We ran PBEsol+D3 on titanite-type CaGe2O5 in C2/c, no. 15 (+2.4% (100) biaxial strain, out-of-plane dimension fixed) and found that its computed Eg (direct) is 2.078 eV.

When unstrained Ag2 Ge1 S3 (Cmc21) is measured, the volume is 22.06 Å³/atom (diffraction). We ran SevenNet-l3i5 (machine-learned potential) on Ag2 Ge1 S3 in Cmc21, no. 36 ((100)-plane biaxial strain: +0.8%) and found that its mean atomic volume is 23.2 Å^3/atom.

We ran PBEsol+DMFT on NiAs-type titanium monosulfide and found that its maximum long-time d-shell magnetic moment in the paramagnetic phase is 0.215 μB, its largest equal-time local magnetic moment of any d shell is 1.622 μB and its quasi-particle mass in units of the bare band mass is 1.288.

When Bi1 Br1 Cl1 O4 Sb1 Sr2 in Pm, no. 6 is calculated with r²SCAN, the electron effective mass m* is 0.91 m0.

When CoPdAs in F-43m is calculated with WC, the reflectivity R(λ = 589 nm) is 39.71 %, the index of refraction at 589 nm is 2.831, the absorption index k at 589 nm is 2.026, the index of refraction at 193 nm is 2.330 and the absorption index k at 193 nm is 1.644.

We ran r²SCAN on Cr7 Ru1 in I4/mmm, no. 139 (remark: doubtful) and found that its total magnetic moment per atom is 0.25 μB/atom.

We ran HSE on cubic Mn3B7O13Br boracite (two-up, one-down spin sequence) and found that its total magnetic moment per atom is 0.21 μB/atom.

We ran PET-OMAD-S (machine-learned potential) on C4 Mo1 Si2 W1 in P3m1, no. 156 and found that its frequency of the lowest Γ-point optical mode (negative values denote imaginary frequencies) is 98.89 1/cm.

We ran PBEsol+DMFT on Cr1 Pt3 in P63/mmc, no. 194 and found that its maximum long-time d-shell magnetic moment in the paramagnetic phase is 3.187 μB and its largest equal-time local magnetic moment of any d shell is 3.526 μB.

When Au1 Cd2 Zn3 in R-3m, no. 166 ((0001)-plane biaxial strain: +2%) is calculated with SevenNet-l3i5 (machine-learned potential), the elastic strain energy is 1.987 meV atom⁻¹ and the mean in-plane stress σ∥ (positive = tensile) is 0.879 GPa.

We ran LDA on CrB-type YGe and found that its formation enthalpy is -1.00 eV/atom.

We ran GGA-PBEsol on Ag1 In8 in I4/mmm, no. 139 (under 4 GPa pressure) and found that its mean atomic volume is 22.6 Å^3/atom.

We ran MACE-MPA-0 (machine-learned potential) on Cr3 Fe1 V2 in R-3m, no. 166 and found that its C44 is 69.67 GPa, its Poisson's ratio (Voigt–Reuss–Hill average) is 0.334, its longitudinal wave speed cL in a polycrystal is 6.323 km s⁻¹, its transverse wave speed cT in a polycrystalline solid is 3.157 km s⁻¹ and its Debye temperature from elastic constants is 457.6 K.

We ran r²SCAN on Au6 Co1 Mn1 Ni1 in Cm, no. 8 and found that its average distance from the Ni site to its 12 nearest neighbors is 2.774 angstrom.

We ran LDA on C2 N2 O6 S2 in C2/c, no. 15 (under 1.5 GPa pressure) and found that its electron effective mass m* is 3.24 m0.

We ran GGA-PBEsol on In4 Pd1 Pt3 in Im-3m, no. 229 (uniaxial [110] strain of -0.75%) and found that its near-Fermi-level density of states (DOS, window half-width ≈ 0.2 eV) is 0.348 states/eV per atom, its elastic strain energy is 0.309 meV atom⁻¹ and its uniaxial stress (tension positive) is -0.655 GPa.

When URh2Ge2 in I4/mmm (+2.4% uniaxial strain along [100], other dimensions held) is calculated with PBEsol+SOC, the near-Fermi-level density of states (DOS, window half-width ≈ 0.4 eV) is 1.426 states/eV per atom, the maximum spin magnetic moment on a single atom is 1.652 μB and the largest absolute orbital contribution to an atom's magnetic moment is 2.798 μB.

We ran AM05 on Co3 Fe12 Ni1 in Pm-3m, no. 221 and found that its total magnetic moment per atom is 2.28 μB/atom.

When Ru6In5Sn in Cmmm (+2% biaxial strain in the (001) plane) is calculated with r²SCAN, the mean atomic volume is 16.8 Å^3/atom.

When Fe1 In5 Y3 in P-62m, no. 189 is calculated with LDA (remark: not the ground state), the formation enthalpy is -0.47 eV/atom.

When C6 Ge1 Sn1 Zr6 in R3m, no. 160 is calculated with MACE-MPA-0 (machine-learned potential), the formation enthalpy is -0.07 eV/atom.

We ran r²SCAN on Hg2 Se1 Sn2 Te3 in C2/m, no. 12 (with the lattice vectors of Pb2Sn2SeTe3) and found that its average nearest-neighbor distance is 3.049 angstrom and its average distance from the Hg site to its 6 nearest neighbors is 3.196 angstrom.

When Zr2PdCu in P4/mmm is calculated with MS-PBEl, the mean atomic volume is 17.9 Å^3/atom.

When Co1 Fe5 Mn1 Pt1 in Amm2, no. 38 (under 2.5 GPa pressure) is calculated with TASK, the total magnetic moment per atom is 2.49 μB/atom.

When Nb1 Ta5 in P-3m1, no. 164 (+1.5% axial strain along [0001] at fixed cross-section) is calculated with r²SCAN, the near-Fermi-level density of states (DOS, window half-width ≈ 0.2 eV) is 1.271 states/eV per atom, the elastic strain energy is 3.732 meV atom⁻¹ and the uniaxial stress (tension positive) is 4.341 GPa.

When PbGeTe6 in P4/mmm (+2.4% biaxial strain in the (110) plane, other dimensions held) is calculated with r²SCAN, the near-Fermi-level density of states (DOS, window half-width ≈ 0.2 eV) is 0.395 states/eV per atom and the mean in-plane stress σ∥ (positive = tensile) is 2.205 GPa.

When Ge4 Ni1 Pd3 in Pm, no. 6 is calculated with BEEF-vdW (remark: doubtful: it includes the strain energy of another functional's geometry), the formation enthalpy is -0.32 eV/atom.

When Au1 Br3 Fr4 in Cmmm, no. 65 is calculated with GGA-PBEsol, the bulk modulus is 12 GPa.

We ran HSE on Hf1 Ru5 Si4 in P4/mmm, no. 123 and found that its near-Fermi-level density of states (DOS, window half-width ≈ 0.2 eV) is 0.221 states/eV per atom.

We ran TM on Ti3Cu2In3 in P-62m (+1.6% biaxial strain in the (0001) plane, other dimensions held) and found that its computed VBM–CBM gap is 0.00 eV.

When Fe5 Ir1 in Cmmm, no. 65 (under 7.5 GPa pressure) is calculated with PBEsol+DMFT, the maximum long-time d-shell magnetic moment in the paramagnetic phase is 1.946 μB and the largest equal-time local magnetic moment of any d shell is 2.422 μB.

When D019 WCo3 in P63/mmc (+2.4% biaxial strain in the (0001) plane) is calculated with HSEsol (remark: doubtful), the elastic strain energy is 25.73 meV atom⁻¹ and the mean in-plane stress σ∥ (positive = tensile) is 14.37 GPa.